First-principles data

In the lab, unstrained Mn2As (tetragonal Cu2Sb-type, P4/nmm) shows a = 3.78, c = 6.28 Å. We ran PBEsol on Mn2As in #129 (+2.4% axial strain in the [110] direction) and found that its unit-cell edge length a is 3.586 Å, its unit-cell edge length c is 6.198 Å, its ρ_calc is 7.705 g/cc, its mean distance to the closest neighbouring atom is 2.407 Å, its shortest bond length from Mn to its first coordination sphere is 2.401 Å and its longest Mn bond length in the first coordination shell is 3.168 Å. When a two-dimensional crystal of ZrHfS2Se2 is calculated with PBE, the ionization potential (IP) is 5.8 eV.